Simulation summary

HSE gives monoclinic Cd2Mg2SSe3 (space group #8) a cell volume per atom of 26.7 Å3/atom.

r²SCAN predicts that orthorhombic MoRuAl4(010) (space group #65) (film thickness 12.7 Å) has an average DOS within approximately ±0.2 eV of the Fermi level of 0.586 states/eV per atom.

N12-SX gives trigonal InAl2NAs2(11-20) (space group #156) (film thickness 3.9 Å) an E_vac − E_CBM of 3.10 eV.

r²SCAN gives a neutral Ga antisite on the La site in orthorhombic LaGaSe2 (space group #26) (32 atoms/cell) a mean outward NN displacement Δr around the defect of 0.010 Å and a maximum host-atom displacement of 0.200 Å.

WC predicts that the (100) surface of ScPtCu (space group I4mm) (8.4 Å film) has a workfunction of 3.31 eV.

In experiments on GaP (P63mc), the band gap is 2.19 eV (nanostructure, film, 10 K, photoluminescence excitation). r²SCAN+rVV10 predicts that wurtzite GaP (space group #186) has a theoretical maximum gap around the Fermi energy of 1.725 eV and a theoretical energy gap between occupied and unoccupied states of 1.725 eV.

HSE12s gives trigonal KCdBiCl6(11-20) (space group #149) (film thickness 6.9 Å) a theoretical energy band gap of 4.86 eV.

rVV10 gives Au substituting for In in Bi2Te3-type In2Te3 (space group R-3m) (7.14% Au) an average DOS within approximately ±0.4 eV of the Fermi level of 0.458 states/eV per atom.

HSE06+D3(BJ) gives a 2D sheet of hexagonal PtS2 (space group #186) (2 ML) (remark: doubtful) an E_vac − E_CBM of 4.56 eV.

GGA-PBEsol predicts that tetragonal MgSc2Sn2 (space group #127) has a lowest optical phonon frequency at Γ (imaginary shown as negative) of 93.24 cm⁻¹.

r²SCAN+D4 predicts that a neutral Ba-on-La antisite in Ba4Mg5La (space group P4/mmm) (40-atom cell, from the pure elements) (remark: doubtful: it includes the strain energy of another functional's geometry) has a defect formation enthalpy ΔH_f of 0.25 eV.

r²SCAN gives trigonal In5BN3P3 (space group #156) an average DOS within approximately ±0.4 eV of the Fermi level of 0.073 states/eV per atom.

GGA-PBEsol predicts that Al-site Ir in Ti2AlC MAX phase (on 1 of 8 sublattice sites) has an energy of substitution of 0.72 eV.

r²SCAN+D3(BJ) predicts that a neutral H interstitial in TaPtSSe3 (space group P3m1) (24-atom cell) has a maximum host-atom displacement of 0.401 Å.

HSE12s predicts that a film, in (001) orientation, of Zr3Au2Zn4 (~14 Å thick ({10-11} of the parent hexagonal lattice), outermost Zn replaced by Hg) has a workfunction of 4.37 eV.

BEEF-vdW gives Ba2CaFeO6 (space group Fm-3m) (remark: doubtful: it includes the strain energy of another functional's geometry) a formation energy per atom of -2.22 eV/atom.

r²SCAN gives a neutral Bi vacancy in Ti4CuBi2 (space group C2/c) (28-atom cell, from the pure elements) a defect formation enthalpy ΔH_f of 3.03 eV.

mBEEF predicts that a 2D sheet of monoclinic WVS4 (space group #8) (1 monolayer) has a theoretical energy band gap of 0.00 eV.

LDA gives a neutral K monovacancy in orthorhombic KPdH (space group #63) (36 atoms/cell) (remark: doubtful: the moment doesn't fit the electron count, so bands are partly filled on this k-mesh) a theoretical maximum gap around the Fermi energy of 0.946 eV and a theoretical energy gap between occupied and unoccupied states of 0.000 eV.

mBEEF predicts that monoclinic La4Pd2Ag5(100) (space group #10) (film thickness 14.8 Å) (remark: doubtful: it includes the strain energy of another functional's geometry) has a surface energy γ of 0.78 J m-2.

vdW-DF2 predicts that orthorhombic Mg2Cd2ZnS5(100) (space group #44) (film thickness 8.0 Å) has a theoretical energy band gap of 2.08 eV.

BLYP gives Ca-site Sc in triclinic Ba2CaAl2P4 (space group #2) (on 1 of 4 sublattice sites) (remark: doubtful: it includes the strain energy of another functional's geometry) an energy of substitution of 0.53 eV.

GGA-PBEsol gives tetragonal NaLiSeO4(100) (space group #82) (film thickness 13.2 Å) an ionization potential of 7.49 eV.

HSE gives rhombohedral BaIrIn2(11-20) (space group #160) (film thickness 7.0 Å) (remark: doubtful: it includes the strain energy of another functional's geometry) a surface energy γ of 0.68 J m-2.